[MACE-MPA-0 (machine-learned potential)] RuCo6Ni2 (space group Immm, no. 71): lowest ω_opt(Γ) (< 0 if imaginary) = 100.4 1/cm
[DFT (LDA)] L12 Fe3Ge, -2% [001] uniaxial strain: cell volume per atom = 11.0 Å³ per atom; vs measured: unstrained Fe3Ge (P63/mmc): volume 12.21 Å³/atom (diffraction)
[DFT-HSE06] In2NbVO8 (space group P2), on the lattice of In2TaNbO8: calculated direct gap Eg,dir = 3.470 eV
[DFT-PBEsol] L10 titanium aluminide: cell volume per atom = 15.8 Å³ per atom
[DFT-PBEsol] Hg3WN4 (space group I-42m, no. 121), -1% [001] uniaxial strain: cell volume per atom = 15.7 Å³ per atom
[HSE12s] Nb3B4 (space group Immm, no. 71), +1% (100) biaxial strain: cell volume per atom = 10.4 Å³ per atom; vs measured: unstrained Nb3B4 (Immm): volume 10.97 Å³/atom (diffraction)
[DFT-r2SCAN] hafnium germanate (HfGeO4) (space group Pmmn, no. 59): ΔHf = -2.62 eV atom⁻¹
[DFT-PBEsol] Ta3V2CN4 (space group P3m1, no. 156): elastic constant C33 = 851.8 GPa, elastic constant C44 = 214.2 GPa, Poisson's ratio (Voigt–Reuss–Hill average) = 0.225, aggregate compressional wave velocity VP = 7.342 km s⁻¹, speed of sound (shear waves, polycrystal) = 4.373 km s⁻¹, Debye temperature from elastic constants = 670.8 K
[DFT-HSE06] Cu2ZnSiS3Te (space group Amm2, no. 38), Cm site ordering, fraction of unlike pairs = 42% (remark: doubtful: it includes the strain energy of another functional's geometry): E − E(Cm order, 50% unlike pairs) = 11.18 meV/atom
[DFT-HSE06] CoAl2SO8 (space group Cmmm, no. 65), -0.8% (001) biaxial strain: net magnetic moment μ = 0.08 Bohr magnetons per atom
[DFT-HSE06] SrSn2 (space group C2/m) (remark: doubtful: it includes the strain energy of another functional's geometry): ΔHf = -0.53 eV atom⁻¹
[DFT-PBEsol] BiNiO3 (space group R3c), +1% uniaxial strain along [0001]: cell volume per atom = 11.2 Å³ per atom
[PBEsol+SOC] Ag2Cr3NbS8 (space group R-3m, no. 166), all spins aligned parallel: largest local magnetic moment (spin contribution) = 2.810 μ_B, maximum absolute site-resolved orbital moment m_orb = 0.028 μ_B
[DFT-r2SCAN] ZrAgGe2 (space group P4/nmm): cell volume per atom = 18.0 Å³ per atom
[MN12-SX] Mg3LiCu2 (space group P4/mmm), on the lattice of Mg3LiAg2: calculated band gap Eg = 0.00 eV
[DFT-HSE06] CoPtAs (space group F-43m, no. 216), at the lattice parameters of CoNiAs: net magnetic moment μ = 0.33 Bohr magnetons per atom
[DFT-r2SCAN] Ag5NiSn2 (space group R3m, no. 160) (remark: doubtful: it includes the strain energy of another functional's geometry): ΔHf = 0.09 eV atom⁻¹
[MACE-MPA-0 (machine-learned potential)] Sr2AuSn (space group Amm2, no. 38) (remark: doubtful: it relaxed to a cell whose proportions differ from the given one's by over 8%): G_Hill = 14.14 GPa, polycrystalline Young's modulus (Hill) = 36.62 GPa, Poisson's ratio (Voigt–Reuss–Hill average) = 0.295, aggregate compressional wave velocity VP = 2.815 km s⁻¹, speed of sound (shear waves, polycrystal) = 1.517 km s⁻¹, Debye temperature from elastic constants = 156.9 K
[BEEF-vdW] SFMO (Sr2FeMoO6) (space group P4/mmm, no. 123), P4/mmm site ordering, fraction of unlike pairs = 33%: DOS within ~0.4 eV of EF = 0.339 states/eV per atom, spin polarization near the Fermi level = -24.61 %, largest local magnetic moment (spin contribution) = 3.333 μ_B
[r2SCAN+D3(BJ)] VMoN2 (space group P-6m2, no. 187): cell volume per atom = 9.2 Å³ per atom
[DFT-PBEsol] Fe3Pt4In (space group Pmmm, no. 47), at the lattice parameters of Fe3Pt4Al: net magnetic moment μ = 1.18 Bohr magnetons per atom
[DFT-PBEsol] LuOH (space group F-43m, no. 216): ΔHf = -2.32 eV atom⁻¹
[DFT-PBEsol] Al2Ga2N3As (space group P3m1, no. 156): DOS within ~0.2 eV of EF = 0.160 states/eV per atom
[PET-OMat-S+D3(BJ) (machine-learned potential)] Ba3As2Sb (space group P-62m, no. 189) (remark: without LO-TO splitting): highest phonon wavenumber at q = 0 (without LO–TO splitting) = 187 1/cm